Computed values

Within LAK, MgTe (space group Fm-3m) (+4.5% biaxial strain in the (111) plane) is found to have an energy relative to the unstrained structure of 33.26 meV/atom and a mean in-plane stress σ∥ (positive = tensile) of 4.040 GPa.
Within PET-OMAD-S (machine-learned potential), VHfTaC₃ (space group Imm2) (remark: without LO-TO splitting) is found to have an ω_max(Γ) of 711 cm-1.
ordered Cd₀.₂Zn₀.₈S₀.₂Se₀.₈ (space group R3m) was studied in hybrid DFT (HSE06), where its E_f equals -0.85 eV/atom.
Mo2S2SeTe (space group Cm) (+1% biaxial strain in the (100) plane) was studied in HSE06+D3(BJ), where its calculated Eg equals 0.87 eV.
Within PBEsol+U, PrGaSe₂ (space group Pm) (remark: doubtful: so small a gap may close between the k-points) is found to have a calculated Eg of 0.06 eV.
AlAgZn (space group P6̄m2) was studied in DFT (r2SCAN), where its DOS near EF (about ±0.2 eV) equals 0.369 states/eV per atom.
Ba4Hg (space group I4/m) was studied in r2SCAN+SOC, where its E_f equals -0.28 eV/atom.
Within vdW-DF3-opt2, alpha-titanium (space group P6₃/mmc) (-1.6% strain applied along the [11̄00] axis) is found to have a DOS near EF (about ±0.2 eV) of 1.149 states/eV per atom, an average electron speed at the Fermi level of 2.667 10⁵ m/s, an energy relative to the unstrained structure of 2.114 meV/atom and an applied uniaxial stress (σ > 0 for tension) of -2.215 GPa.
When unstrained BaTiO3 (P4mm) is measured, the band gap is 3.2 eV. Within WC, BaTiO3 (space group Amm2) (+4.5% shear strain between [010] and [001]) (remark: doubtful: the cell may not be fully relaxed) is found to have a calculated Eg of 1.88 eV.
Within DFT-PBEsol, Li₅In₄ (space group P3̄m1) is found to have an E_f of -0.33 eV/atom.
ordered Mg₀.₂Cd₀.₈Se (space group I4̄m2) was studied in BEEF-vdW, where its electron effective mass m* equals 0.09 m_0.
CsCaSb (space group P4/nmm) was studied in DFT-PBEsol, where its minimum optical phonon frequency ω_min at the Γ point (imaginary modes negative) equals 44.78 cm-1, its relative permittivity εr (electronic contribution, averaged over directions) equals 6.410, its average lattice thermal conductivity at 300 K equals 1.285 W/(m·K), its basal-plane (⊥ c) lattice thermal conductivity at T = 300 K equals 1.558 W/(m·K), its lattice thermal conductivity in the c direction at 300 K equals 0.737 W/(m·K) and its directionally averaged lattice thermal conductivity at 300 K without isotope scattering equals 1.300 W/(m·K).
Cu2InGaW4O16 (space group C2) was studied in hybrid DFT (HSE06), where its highest Γ-point phonon frequency of the simulation cell equals 924.1 cm-1 and its energy relative to the composition-weighted average of CuInW₂O₈ and CuGaW₂O₈ in their C2/c forms equals 5.824 meV/atom.
ZrSi₃C₄ (space group Amm2) was studied in LC-ωPBE, where its calculated min. direct gap equals 7.358 eV.
La5NaS8 (space group I-4) was studied in DFT-PBEsol, where its static dielectric constant equals 19.8.
Li₂CaPbBr₆ (space group R3) was studied in DFT-PBEsol, where its E_f equals -1.62 eV/atom.
Within PET-MAD-S 1.6 (machine-learned potential), Hf₂CoN (space group Cmcm) (-1.6% strain applied along the [010] axis) is found to have a volume of 13.6 A^3/atom.
ordered Ga₀.₇₅Al₀.₂₅Sb₀.₂₅P₀.₇₅ (space group Pm) was studied in DFT (r2SCAN) (remark: doubtful), where its electron effective mass m* equals 0.32 m_0.
InGa₂P₃ (space group Cmc2₁) (ε_biax = -2.4% in the (100) plane) was studied in DFT-PBEsol, where its volume equals 21.1 A^3/atom.
Ni₂AuIn (space group P4/mmm) was studied in hybrid DFT (HSE06), where its Hill-averaged shear modulus GH equals 66.56 GPa, its E_Hill equals 174.9 GPa, its Voigt-Reuss-Hill Poisson ratio ν_VRH equals 0.314, its vL (polycrystal) equals 4.452 km/s, its polycrystalline shear wave velocity equals 2.318 km/s and its ΘD (elastic) equals 317.5 K.
Within DFT-PBEsol, Fe₂AsPTe₂ (space group P1̄) is found to have a bulk modulus B of 136 GPa.
Within DFT-PBEsol, NaBVO₄ (space group I4̄) is found to have an elastic stiffness constant C13 of 52.13 GPa, an elastic stiffness constant C33 of 107.8 GPa, an elastic stiffness constant C44 of 26.24 GPa, a largest atomic spin magnetic moment of 0.777 μ_B, a Voigt-Reuss-Hill Poisson ratio ν_VRH of 0.313 and a vL (polycrystal) of 6.155 km/s.
BiAlO₃ (space group R3̄) was studied in DFT (LDA), where its volume equals 13.4 A^3/atom.
RuAl₂ (space group I4/mmm) (-1.5% strain applied along the [110] axis) was studied in DFT (r2SCAN) (remark: without LO-TO splitting), where its ω_max(Γ) equals 457 cm-1.